Computed values

Q: What does r2SCAN meta-GGA give for Cs₂Np₂PO₄F₇ in P2₁/c?
A: The saturation magnetization is 0.27 T.

Q: What does r²SCAN+rVV10 give for VP₅O₁₅ in Pc?
A: The saturation magnetization is 0.088 T.

Task: estimate the r²SCAN+U result for Cs3Sr2NpO6 in C2/m.
Answer: saturation magnetization 0.096 T

Q: What does r²SCAN+rVV10 give for Na₃Ce₂NpSe₆ (sodium cerium neptunium selenide) in C2/m?
A: The saturation magnetization is 0.21 T.

Experiment gives CeCo12B6 (R-3m) a saturation moment per atom of 0.284 μB (4 K, at 2 T).
Task: estimate the r2SCAN meta-GGA result for CeCo₁₂B₆ (cerium cobalt boride) in R3̄m.
Answer: saturation magnetization 0.55 T and spin polarization at the Fermi level -20 %

Task: estimate the r2SCAN meta-GGA result for Co₃Al₂Si (cobalt aluminum silicide) in P4/mmm.
Answer: saturation magnetization 0.25 T and spin polarization at the Fermi level 62 %

Task: estimate the r2SCAN meta-GGA result for intermetallic Mg₁₄MnAl in P6̄m2.
Answer: saturation magnetization 0.13 T and spin polarization at the Fermi level -17 %

Q: What does r²SCAN+rVV10 give for LiBaNpSe₃ (lithium barium neptunium selenide) in Cmcm?
A: The saturation magnetization is 0.28 T.

Q: What does r²SCAN+rVV10 give for In2NpBr8 in C2/m?
A: The saturation magnetization is 0.086 T.

Q: What does r2SCAN meta-GGA give for V₂Cr₄Si₅ (vanadium chromium silicide) in Ibam?
A: The saturation magnetization is 0.46 T and the spin polarization at the Fermi level is 14 %.

Q: What does r2SCAN meta-GGA give for intermetallic Hf₂VPt in P4/mmm?
A: The saturation magnetization is 0.31 T and the spin polarization at the Fermi level is -44 %.

Task: estimate the r2SCAN meta-GGA result for intermetallic Fe₃Ir in P4/mmm.
Answer: saturation magnetization 2.18 T and spin polarization at the Fermi level -12 %

Q: What does r²SCAN+rVV10 give for C₄H₈CuN₂O₄ in P2₁/c?
A: The saturation magnetization is 0.038 T.

Task: estimate the r²SCAN+U result for Sr₁₀CuRu₄O₂₀ (strontium copper ruthenium oxide) in I4/m.
Answer: saturation magnetization 0.024 T

Q: What does r2SCAN meta-GGA give for intermetallic Ti₅CoZn₄ in P4/mmm?
A: The saturation magnetization is 0.12 T and the spin polarization at the Fermi level is 27 %.

Task: estimate the r2SCAN meta-GGA result for intermetallic MnAu₂Sn₆ in Immm.
Answer: saturation magnetization 0.19 T and spin polarization at the Fermi level 13 %

Q: What does r²SCAN+U give for Ce4CIBr4 in C2/m?
A: The saturation magnetization is 0.066 T and the spin polarization at the Fermi level is 2 %.

Task: estimate the r²SCAN+U result for CsMgMoF₆ (cesium magnesium molybdenum fluoride) in Imma.
Answer: saturation magnetization 0.24 T

Task: estimate the r²SCAN+U result for Tl₄PaNp₃O₁₂ (thallium protactinium neptunium oxide) in R3̄.
Answer: saturation magnetization 0.21 T

Task: estimate the r2SCAN meta-GGA result for CrMnRuGe (chromium manganese ruthenium germanide) in F4̄3m.
Answer: saturation magnetization 0.22 T and spin polarization at the Fermi level 91 %

Task: estimate the r2SCAN meta-GGA result for intermetallic NiRh₄Pt₇ in P3̄m1.
Answer: saturation magnetization 0.28 T and spin polarization at the Fermi level 6 %

Q: What does r2SCAN meta-GGA give for SrNiRhSb₂ (strontium nickel rhodium antimonide) in P4/nmm?
A: The saturation magnetization is 0.039 T and the spin polarization at the Fermi level is 6 %.

In experiments on MnFeCoGa (F-43m), the saturation moment per atom is 0.8 μB (5 K, SQUID magnetometry).
Q: What does r2SCAN meta-GGA give for intermetallic MnFeCoGa in Pmmm?
A: The saturation magnetization is 1.73 T and the spin polarization at the Fermi level is -50 %.

Task: estimate the r2SCAN meta-GGA result for Li₃PuN₃ (lithium plutonium nitride) in I4/mmm.
Answer: saturation magnetization 0.14 T and spin polarization at the Fermi level 100 %

Task: estimate the r2SCAN meta-GGA result for ordered Ti₃In₀.₇₅Al₀.₂₅ in P4/mmm.
Answer: saturation magnetization 0.68 T and spin polarization at the Fermi level 12 %

Q: What does r2SCAN meta-GGA give for intermetallic CoNiPd₂ in P4/mmm?
A: The saturation magnetization is 0.80 T and the spin polarization at the Fermi level is -75 %.

Q: What does r2SCAN meta-GGA give for intermetallic Cr₂Rh₆Ir in C2/m?
A: The saturation magnetization is 0.27 T and the spin polarization at the Fermi level is 22 %.

Q: What does r2SCAN meta-GGA give for intermetallic Ta₆CrRu₅ in Cmmm?
A: The saturation magnetization is 0.063 T and the spin polarization at the Fermi level is 36 %.

Task: estimate the r2SCAN meta-GGA result for intermetallic MnIr₆Al₅ in Cmmm.
Answer: saturation magnetization 0.33 T and spin polarization at the Fermi level 37 %

Q: What does r²SCAN+rVV10 give for Ba₆Sb₃O in Cmc2₁?
A: The saturation magnetization is 0.024 T and the spin polarization at the Fermi level is 64 %.

Q: What does r²SCAN+U give for Li₄BaCu₃F₁₂ (lithium barium copper fluoride) in Im3̄?
A: The saturation magnetization is 0.16 T.

Task: estimate the r²SCAN+U result for monoclinic TaCeO₄.
Answer: saturation magnetization 0.14 T